Computed values

When orthorhombic Y(CO3)(OH) is calculated with r2SCAN, the volume per atom is 10.2 Å^3/atom.
When C13H16O in No. 9 is calculated with r2SCAN+rVV10, the volume per atom is 8.2 Å^3/atom.
We ran r2SCAN on AlRa2H7 in No. 15 and found that its volume per atom is 15.3 Å^3/atom.
When InAuAg4 in No. 65 is calculated with r2SCAN, the volume per atom is 18.0 Å^3/atom.
When Cr4BeZnS8 in No. 216 is calculated with r2SCAN, the volume per atom is 17.0 Å^3/atom.
We ran r2SCAN on Mg3AgS4 in No. 221 and found that its volume per atom is 17.8 Å^3/atom.
We ran r2SCAN+rVV10 on C13H8ClNO3 in No. 2 and found that its volume per atom is 10.3 Å^3/atom.
When ZnAu2Ag6 in No. 12 is calculated with r2SCAN, the volume per atom is 17.1 Å^3/atom.
When AgF2 (Pbca) is measured, the volume is 13.80 Å³/atom (diffraction). When AgF2 in Cmce is calculated with r2SCAN+rVV10, the volume per atom is 13.6 Å^3/atom.
When FeVGe in No. 46 is calculated with r2SCAN, the volume per atom is 13.2 Å^3/atom.
When MnAg3I2F6 in No. 12 is calculated with r2SCAN+U, the volume per atom is 18.7 Å^3/atom.
We ran r2SCAN+U on Ni5FeO10B2 in No. 26 and found that its volume per atom is 9.3 Å^3/atom.
In experiments on YCuS2 (Pnma), the volume is 21.06 Å³/atom (diffraction). When YCuS2 in P21/c is calculated with r2SCAN, the volume per atom is 18.6 Å^3/atom.
We ran r2SCAN on Sr2DyBiO6 in R-3 and found that its volume per atom is 14.9 Å^3/atom.
We ran r2SCAN+rVV10 on K2Tl3NpS6 in C2/m and found that its volume per atom is 27.9 Å^3/atom.
When W3VNb4 in No. 59 is calculated with r2SCAN, the volume per atom is 16.6 Å^3/atom.
When TiMn3Ag3S8 in No. 166 is calculated with r2SCAN, the volume per atom is 18.4 Å^3/atom.
We ran r2SCAN+rVV10 on RhCaRbCl6 in No. 149 and found that its volume per atom is 29.8 Å^3/atom.
When Mg3ZnBr8 in R-3m is calculated with r2SCAN+rVV10, the volume per atom is 26.2 Å^3/atom.
We ran r2SCAN on Cu2TaZrGe4 in No. 99 and found that its volume per atom is 15.7 Å^3/atom.
When In6ScCa5 in No. 71 is calculated with r2SCAN, the volume per atom is 27.1 Å^3/atom.
We ran r2SCAN+rVV10 on Li3TeSe3Cl in No. 160 and found that its volume per atom is 25.3 Å^3/atom.
When Tl6Ge2O7 in P-3 is calculated with r2SCAN, the volume per atom is 23.3 Å^3/atom.
When TbPaGe2O8 in I-4m2 is calculated with r2SCAN, the volume per atom is 13.2 Å^3/atom.